At the DFT-HSE06 level, ZrIrCuIn (space group F-43m, no. 216) shows a volume of 17 Å³/atom. At the DFT-r2SCAN level, CoCu₄ (space group C2/m, no. 12) shows a net magnetic moment of 0.4 μB/atom. According to AM05, Al₂Se₅ (space group I4/m, no. 87) (-2% [100] uniaxial strain) has a volume of 24 Å³/atom. At the PET-OMat-S (machine-learned potential) level, TiNiB4 (space group Cmmm) (remark: without LO-TO splitting) shows a highest zone-center phonon frequency of 1054 cm-1. At the DFT-r2SCAN level, InGa₂AlAs₄ (space group I-4, no. 82) shows an elastic Debye temperature of 329.7 K. At the r²SCAN+D3(BJ) level, In2AgSn2 (space group P-3m1) shows a computed band gap of 0.0 eV. According to DFT-HSE06, AlGa3SnAs2Se (space group Cm) has a mean distance from Ga to its 4 nearest neighbours of 2.537 Å and a mean distance from Al to its 4 nearest neighbours of 2.519 Å. According to DFT-PBEsol, Ca₃YAl₈ (space group P3m1, no. 156) has a volume of 21 Å³/atom. At the PET-MAD-S 1.6 (machine-learned potential) level, Pd7Hg (space group Fm-3m) shows a formation energy of -0.1 eV/atom. At the DFT-r2SCAN level, HfW (space group P2₁/m, no. 11) shows an electron-phonon coupling constant λ of 0.767 and an electrons' mean free path at 300 K of 3.355 nm. At the DFT-HSE06 level, In₂Al₃P₂Sb₃ (space group R3m, no. 160) (at 0.5 GPa) shows a computed smallest direct gap of 0.491 eV. Experiment gives unstrained ZnS (F-43m) a highest zone-centre phonon of 277.5 cm⁻¹ (16 K, Raman scattering). At the Stillinger-Weber (force field) level, zinc sulfide (ZnS) (space group R3m, no. 160) (under biaxial strain of +1.5% in the (0001) plane) (remark: without LO-TO splitting) shows a highest zone-center phonon frequency of 468 cm-1.